r2SCAN meta-GGA run on RhBO₃ in R3̄c finished: elastic stiffness constant C13 = 162.2 GPa, elastic stiffness constant C33 = 249.2 GPa, elastic stiffness constant C44 = 132.3 GPa, Poisson's ratio (Voigt–Reuss–Hill average) = 0.281, speed of sound (longitudinal, polycrystalline) = 8.062 km/s, v_t (polycrystal) = 4.448 km/s
r2SCAN meta-GGA run on LuMgF5 in C2/c finished: E_form = -4.1 eV per atom
PET-OMat-S (machine-learned potential) run on A15 Cr₃Pt finished: E_form = 0.0 eV per atom
HISS run on BeHg3S2Te2 in R3m finished: mean atomic volume = 27 Å³ per atom
rev-vdW-DF2 run on Sn₂V₂STe₇ in P3m1 finished: E_form = -0.2 eV per atom
MACE-MPA-0 (machine-learned potential) run on LuMnRuGe2 in I-4m2 finished: E_form = -0.6 eV per atom
DFT (PBEsol) run on Sr2MgBN3 in P4/mmm finished: computed VBM–CBM gap = 0.6 eV
mBEEF run on SrRuFeO₆ (strontium ruthenium iron oxide) in P3̄1c (remark: doubtful: the gap is so narrow that the bands may be crossed or inverted) finished: computed VBM–CBM gap = 0.0 eV
DFT (PBEsol) run on zincblende magnesium selenide, under biaxial strain of +1.5% in the (001) plane finished: photon energy at which the absorption coefficient reaches 10 μm⁻¹ = 3.772 eV, R at 589 nm = 17.76 %, n at 589 nm = 2.457, imaginary part of the refractive index at 589 nm = 0.000, n at 193 nm = 2.414, imaginary part of the refractive index at 193 nm = 1.570; vs lab value: unstrained MgSe (phase not stated): refractive index 2.44 (at 589 nm)
BEEF-vdW run on osmium(IV) chloride in Cmmm finished: maximum site-projected spin moment = 1.364 Bohr magnetons
vdW-DF-C09 run on intermetallic Y₄CdAuZn₂ in Pmm2 finished: DOS near E_F (about ±0.2 eV) = 0.904 states/eV per atom
PET-MAD-S 1.6 (machine-learned potential) run on ScInS₂ (scandium indium sulfide) in R3̄m finished: bulk modulus B_0 = 50 GPa
HLE17 run on Sb2STe2 in P2/m finished: median energy of optical excitations = 2.057 eV
mTASK run on BaAg₂GeSe₂Te₂ in Fmm2 finished: computed VBM–CBM gap = 1.0 eV
MACE-MPA-0 (machine-learned potential) run on PbMgLa₂O₅ (lead magnesium lanthanum oxide) in Immm finished: isotropic shear modulus μ (Hill approximation) = 33.80 GPa, E_Hill = 91.39 GPa, Poisson's ratio (Voigt–Reuss–Hill average) = 0.352, speed of sound (longitudinal, polycrystalline) = 4.581 km/s, v_t (polycrystal) = 2.189 km/s, θ_D^el = 294.5 K
r2SCAN meta-GGA run on BaCr₂GaO₈ (barium chromium gallium oxide) in P3̄, FM state finished: E_form = -2.2 eV per atom
rVV10 run on 2H-niobium(IV) sulfide, relaxed from the trigonal prismatic 2H phase finished: bulk modulus B_0 = 52 GPa; vs lab value: NbS2 (3-layer polytype, R3m): bulk modulus 57 GPa (powder X-ray diffraction in a diamond anvil cell to 14 GPa)
mBEEF run on HfVO4 in C2/m, +2.4% biaxial strain in the (001) plane finished: computed VBM–CBM gap = 1.0 eV
vdW-DF-cx run on ordered Ta₀.₈Nb₀.₂Se₂ in Cm finished: computed VBM–CBM gap = 0.0 eV
MACE-MPA-0 (machine-learned potential) run on CaLaCuS₃ (calcium lanthanum copper sulfide) in Cmcm finished: bulk modulus B_0 = 49 GPa
r2SCAN meta-GGA run on intermetallic YIrAgAl₅ in C2/m, under uniaxial strain of -1% in the [010] direction finished: DOS near E_F (about ±0.4 eV) = 0.311 states/eV per atom, total energy per atom referenced to zero strain = 0.688 meV per atom, uniaxial stress σ (positive in tension) = -1.335 GPa
B3PW91 run on In2GaAlN4 in Amm2, -0.5% uniaxial strain along [100] finished: computed VBM–CBM gap = 2.2 eV
HSE06+D3(BJ) run on α-tetrathiafulvalene (C₆H₄S₄) finished: computed E_g (direct) = 2.217 eV
HSE06 hybrid DFT run on Eu₂GeN₂O₂ in P3̄m1 finished: maximum site-projected spin moment = 5.904 Bohr magnetons